{"formula": "ordered Sn₀.₅Si₀.₅O₂", "sg": "#113", "xc": "SCAN", "theoretical energy band gap [eV]": 2.30}
{"formula": "InGa₂SbAs₂", "sg": "#156", "case": "neutral interstitial hydrogen (Hᵢ), 24-atom cell", "xc": "DFT (LDA)", "density of states within about 0.4 eV of the Fermi energy [states/eV per atom]": 0.118}
{"formula": "ordered Zr₀.₅Ti₀.₅Si₂(0 1 0)", "sg": "#38", "case": "5.4 Å film", "xc": "DFT-PBE", "density of states within about 0.2 eV of the Fermi energy [states/eV per atom]": 0.828}
{"formula": "L12 Fe₃Pd(1 1 1)", "case": "8.6 Å film", "xc": "DFT-PBE", "γ_surf [J/m^2]": 1.83}
{"formula": "alpha-copper indium diselenide(1 1 0)", "case": "8.3 Å film", "xc": "DFT-PBE", "nearest-neighbor distance averaged over all atoms [angstrom]": 2.444, "vertical distance between the film's topmost and bottommost nuclei [angstrom]": 6.734, "smallest interatomic separation [angstrom]": 2.345}
{"formula": "RhCo2NiAl4", "sg": "P4/mmm", "xc": "LAK", "density of states within about 0.4 eV of the Fermi energy [states/eV per atom]": 0.322, "spin polarization ratio near the Fermi energy [%]": 8.26, "highest spin moment of any atom [μ_B]": 0.918}
{"formula": "ordered W₀.₈₇₅Mo₀.₁₂₅", "sg": "#200", "case": "lead atom occupying a molybdenum lattice site (Pb_Mo), 12.5% Pb", "xc": "DFT-PBEsol", "lattice constant a [angstrom]": 5.040, "doped-site bond distance d_avg, averaged over the 12 nearest neighbours [angstrom]": 2.886, "relative change in mean atomic volume [%]": 0.511}
{"formula": "In₆GaAlN₈", "sg": "#156", "case": "neutral interstitial nitrogen (Nᵢ), 32-atom cell", "xc": "HSE06+D3(BJ)", "net spin magnetic moment per cell [μ_B]": 1, "highest spin moment of any atom [μ_B]": 0.421}
{"formula": "rhombohedral bismuth ferrite", "case": "cobalt atom occupying an iron lattice site (Co_Fe), 1 in 6", "xc": "RPBE", "net spin magnetic moment per cell [μ_B]": 1, "highest spin moment of any atom [μ_B]": 3.796}
{"formula": "Mg₃Li₂Au", "sg": "#164", "xc": "DFT-PBEsol", "lattice constant a [angstrom]": 4.638, "c-axis lattice parameter [angstrom]": 5.725}
{"formula": "WTe2", "sg": "Pmn21", "case": "sheet, 1 layer", "xc": "optB88-vdW", "WF [eV]": 4.45, "observed": "WTe2 (Pmn21): work function = 4.9 eV ((001) face, laser ARPES)"}
{"formula": "Ca₂AuAs", "sg": "#71", "case": "sodium atom occupying a calcium lattice site (Na_Ca), under -3% of biaxial strain in the (110) plane (on the ordered crystal's own axes), 25% Na", "xc": "DFT-PBEsol", "lattice constant a [angstrom]": 4.904, "unit-cell edge length b [angstrom]": 5.072, "c-axis lattice parameter [angstrom]": 6.936, "doped-site bond distance d_avg, averaged over the 14 nearest neighbours [angstrom]": 3.239, "relative change in mean atomic volume [%]": -1.582}
{"formula": "BiSbTe₃", "sg": "#12", "case": "isolated sheet, 2 layers", "xc": "HSE06@PBE", "electron affinity [eV]": 4.17}
{"formula": "wurtzite cadmium sulfide(112̄0)", "sg": "#186", "case": "4.2 Å film", "xc": "PBE0@PBE", "electron affinity [eV]": 3.24, "observed": "CdS (P63mc): electron affinity = 4.5 eV (n-type)"}
{"formula": "TiSn₃S₄Se₄", "sg": "#12", "xc": "PET-OMAD-S (machine-learned potential)", "Debye temperature from elastic constants [K]": 245.1}
{"formula": "In₂AlP₂As", "sg": "#156", "xc": "RPBE", "theoretical energy band gap [eV]": 0.96}
{"formula": "In5NAs4", "sg": "R3m", "case": "(11-20) surface, 4.2 Å film", "xc": "DFT-r2SCAN", "electron affinity [eV]": 3.79}
{"formula": "Y₃SiF₅", "sg": "#189", "case": "neutral yttrium vacancy (V_Y), 27-atom cell, from the pure elements", "xc": "DFT (LDA)", "remark": "doubtful: it includes the strain energy of another functional's geometry", "E_f [eV]": 2.11}
{"formula": "barium sulfide", "sg": "#194", "xc": "MACE-MPA-0 (machine-learned potential)", "formation energy [eV per atom]": -1.99, "observed": "BaS (Fm-3m): formation enthalpy = -111 kcal/mol"}
{"formula": "KF", "sg": "Fm-3m", "case": "(110) surface, 5.6 Å film", "xc": "DFT-PBEsol", "ionisation energy [eV]": 5.48, "observed": "KF (Fm-3m): ionisation energy = 10.44 eV (photoelectric threshold)"}
{"formula": "rhodium", "case": "film with its surfaces parallel to the (110) planes, about 13 Å thick, with Ag for the outermost Rh", "xc": "DFT-PBEsol", "WF [eV]": 4.44}
{"formula": "AlB₄As₅", "sg": "#160", "xc": "PET-OMat-S (machine-learned potential)", "atomic volume [A^3/atom]": 15.6}
{"formula": "ordered In₀.₅Ga₀.₅N(0 1 0)", "sg": "#8", "case": "5.0 Å film", "xc": "SCAN", "ionisation energy [eV]": 5.57}
{"formula": "W₃SiGe₅", "sg": "#42", "xc": "BLYP", "remark": "doubtful: it includes the strain energy of another functional's geometry", "formation energy [eV per atom]": 0.34}
{"formula": "scacchite (manganese(II) chloride)", "case": "isolated sheet, 1 layer", "xc": "rev-vdW-DF2", "remark": "not the ground state", "electron affinity [eV]": 4.89}
{"formula": "Heusler Ni₂MnIn(1 1 0)", "case": "4.3 Å film", "xc": "DFT-PBE", "density of states within about 0.2 eV of the Fermi energy [states/eV per atom]": 0.700, "spin polarization ratio near the Fermi energy [%]": -13.94, "highest spin moment of any atom [μ_B]": 3.619}
{"formula": "In₅P₂As₂Sb(1 0 0)", "sg": "#119", "case": "4.3 Å film", "xc": "DFT-PBE", "theoretical direct gap Eg,dir [eV]": 1.260}
{"formula": "ordered Ge₀.₅Si₂.₅N₄", "sg": "#6", "xc": "WC", "theoretical largest energy gap near the Fermi level [eV]": 3.836, "theoretical E_LUMO − E_HOMO [eV]": 3.836}
{"formula": "In₃Al₄P₃As₄", "sg": "#160", "case": "silicon atom occupying a phosphorus lattice site (Si_P) (site 3 of 3), 1 in 12", "xc": "DFT-PBEsol", "remark": "doubtful", "energy of substitution [eV]": 1.77}
{"formula": "WGeSi", "sg": "#107", "case": "indium atom occupying a silicon lattice site (In_Si), 20% In", "xc": "WC", "density of states within about 0.4 eV of the Fermi energy [states/eV per atom]": 0.273}
{"formula": "germanium carbide", "sg": "#194", "case": "isolated sheet, 2 layers", "xc": "rSCAN", "ionisation energy [eV]": 5.18}
{"formula": "In2SeS", "sg": "Pmn21", "xc": "DFT-PBEsol", "lattice constant a [angstrom]": 4.036, "unit-cell edge length b [angstrom]": 10.87, "c-axis lattice parameter [angstrom]": 4.424}